With LDA, we obtain for ordered NbW0.5Mo0.5 (F-43m, no. 216) a theoretical energy band gap of 0.0 eV. With HSE06, we obtain for V6SiAs (Pm-3, no. 200) a theoretical energy band gap of 0.0 eV. With HSE06, we obtain for ordered FrCs0.5K1.5Br3 (C2/m, no. 12) a theoretical energy band gap of 5.2 eV. With HSE06, we obtain for CaGaH5 (P21) (+3% biaxial strain in the (001) plane) a theoretical energy band gap of 3.4 eV. Calculations on Ca2LaInN (P4/mmm, no. 123) with MS0 yield a theoretical energy band gap of 0.0 eV. Calculations on Sc3Pt2In (P4/mmm, no. 123) with LDA yield a theoretical energy band gap of 0.0 eV. Calculations on rutile titanium dioxide (P4_2/mnm, no. 136) with HSE06 yield a theoretical energy band gap of 3.4 eV. As measured, it has a band gap of 3.03 eV (rutile, direct forbidden). Calculations on Cs4H3Br (Pmmm, no. 47) with HSE06 yield a theoretical energy band gap of 3.5 eV. With r2SCAN+D3(BJ)-ATM, we obtain for ordered LiLuS0.5Te1.5 (C2, no. 5) a theoretical energy band gap of 2.4 eV. Calculations on La3In2Si (P-3m1, no. 164) with HSE06 yield a theoretical energy band gap of 0.0 eV. Calculations on TlGaCl2F4 (C2/m, no. 12) with DD-RSH-CAM yield a theoretical energy band gap of 4.3 eV. With HSE06, we obtain for In3S2 (R-3m, no. 166) (on the lattice of Sc3S2) a theoretical energy band gap of 0.0 eV. Calculations on tetragonal copper cadmium germanium selenide (-1.2% biaxial strain in the (001) plane) with PBE0+SOC yield a theoretical energy band gap of 1.5 eV. Experimentally, unstrained Cu2CdGeSe4 (I-42m) has a band gap of 1.14 eV (powder, external quantum efficiency edge). With SCAN, we obtain for In2GaAsP2 (I-4m2) a theoretical energy band gap of 0.7 eV. Calculations on Rh2ZnIn (P4/mmm, no. 123) with HISS yield a theoretical energy band gap of 0.0 eV. With HSE06+D3(BJ), we obtain for ordered In0.25Al0.25Ga0.5Te0.25Se0.75 (Cm, no. 8) a theoretical energy band gap of 1.3 eV. Calculations on Zn2GaNO2 (Cmc2_1, no. 36) with LDA yield a theoretical energy band gap of 1.1 eV. Calculations on Sc2Pb (P6_3/mmc, no. 194) (on the lattice of Sc2Sn) with HSE06 yield a theoretical energy band gap of 0.0 eV. Calculations on V5Ge (Cmmm) (at 15 GPa) with LDA yield a theoretical energy band gap of 0.0 eV. Calculations on aluminum oxide (Pnma, no. 62) with r2SCAN+D3(BJ)-ATM yield a theoretical energy band gap of 4.2 eV. Experiment gives Al2O3 (phase not stated) a band gap of 9.0 eV. Calculations on ordered Ba2Sn0.5Ge0.5Se0.5S3.5 (P1, no. 1) with HISS yield a theoretical energy band gap of 3.8 eV. Calculations on NaCP (Cc, no. 9) with PBEsol+D3(BJ) yield a theoretical energy band gap of 0.7 eV. With rev-vdW-DF2, we obtain for SrIn2I4 (C2/m) (-2.4% biaxial strain in the (010) plane) a theoretical energy band gap of 2.2 eV. Calculations on rubidium sulfide (P4_2/mnm, no. 136) with HSE06 yield a theoretical energy band gap of 2.1 eV. Calculations on Mg2PdO4 (Cmmm) with PBEsol+DMFT yield a theoretical energy band gap of 2.5 eV. Calculations on ordered Mg0.25Hg0.5Zn0.25Te (P3m1, no. 156) (on the lattice of CdHg2ZnTe4) with r2SCAN0 yield a theoretical energy band gap of 1.7 eV. Calculations on OsOCl2 (Immm) with rVV10 yield a theoretical energy band gap of 0.0 eV. Calculations on Al6P2As3Sb (P3m1) with HISS yield a theoretical energy band gap of 1.4 eV. With HSE06+D3(BJ), we obtain for HfSn2Se6 (C2/m, no. 12) a theoretical energy band gap of 0.8 eV. With optB88-vdW, we obtain for La2B3C (Imm2, no. 44) a theoretical energy band gap of 0.0 eV. With LC-ωPBE, we obtain for YScAlN3 (P3m1, no. 156) a theoretical energy band gap of 6.2 eV. With PBEsol, we obtain for cesium hexachloroantimonate (R-3, no. 148) (-1.2% biaxial strain in the (0001) plane) a theoretical energy band gap of 2.0 eV.